non-SCC DFTB (tight binding) predicts that β-quartz silica has a V/N of 13.0 Å^3/atom. As measured, it has a volume of 13.23 Å³/atom (diffraction).
DFT (PBE) predicts that Al4Ga4P5As3 [Cm] has a V/N of 21.9 Å^3/atom.
DFT (PBEsol) predicts that Mn2SeTe [R3m] (no spin) has a V/N of 19.7 Å^3/atom.
MACE-MPA-0 (machine-learned potential) predicts that KYTi2O6 [P4/mmm] has a V/N of 11.8 Å^3/atom.
PET-OMat-S (machine-learned potential) predicts that CuSnZn2O4 [C2/m] (+0.75% biaxial strain in the (001) plane) has a V/N of 13.5 Å^3/atom.
MACE-MPA-0 (machine-learned potential) gives VNiSi [F-43m] a V/N of 13.7 Å^3/atom.
DFT (PBEsol) gives Cs2GeSnCl6 [P4/mmm] a V/N of 31.3 Å^3/atom.
PET-OMAD-S (machine-learned potential) gives GaAl3O6 [Pm] a V/N of 9.5 Å^3/atom.
DFT (PBE) gives Hf2Ti3Mo3N8 [Pm] (at 5 GPa) a V/N of 10.3 Å^3/atom.
MACE-MPA-0 (machine-learned potential) predicts that NiCu3 [C2/m] (+1.5% biaxial strain in the (001) plane) has a V/N of 11.8 Å^3/atom.
DFT (PBEsol) predicts that Ba2ScTaO6 [Pmm2] has a V/N of 13.8 Å^3/atom.
r2SCAN meta-GGA gives FeNiSi4 [R-3m] a V/N of 12.7 Å^3/atom.
DFT (PBE) predicts that In3N2As [I-4m2] has a V/N of 19.9 Å^3/atom.
DFT (PBEsol) predicts that TaNbN2 [P3m1] has a V/N of 12.8 Å^3/atom.
DFT-LDA gives ScInGa2O6 [R3] a V/N of 10.5 Å^3/atom.
MACE-MPA-0+D3(BJ) (machine-learned potential) predicts that K2CuBiCl6 [Fm-3m] has a V/N of 27.9 Å^3/atom.